At the HSE06@PBE level, a sheet of In4Se3S (Pmn21) (2 layers) shows a calculated E$_g$ of 1.8 eV.
At the HSE06@PBE level, a freestanding sheet of B1 N1 (P-6m2) (4 layers thick) shows a calculated E$_g$ of 5.6 eV. When B1 N1 (P-6m2) is measured, the optical gap is 6.1 eV (film, 1 layer, 10 K, deep-UV reflectance and photoluminescence).
At the HSE06@PBE level, the Ga1 O4 P1 (110) surface (C222$_1$) (14.5 Å slab) shows a calculated E$_g$ of 6.2 eV. Measurements on bulk Ga1 O4 P1 (P3121) find a band gap of 7.1 eV.
At the HSE06@PBE level, Al1 In1 O3 (C2/m) shows a calculated E$_g$ of 3.8 eV.
At the HSE06@PBE level, the C2 Si1 Sn1 (110) surface (I-42d) (10.1 Å slab) shows a calculated E$_g$ of 1.2 eV.
At the DFT-PBEsol level, the (010) surface of BaCuF4 (Cmc21) (21.4 Å film) shows a calculated E$_g$ of 0.0 eV.
At the HSEsol level, the (0001) surface of 4H-Ge (P63/mmc) (13.3 Å film, hydrogen-capped) shows a calculated E$_g$ of 0.7 eV.
According to DFT-PBE, the Ba2 Mn1 Sb4 Ti1 (100) surface (I-4m2) (8.9 Å slab) (remark: doubtful) has a calculated E$_g$ of 0.0 eV.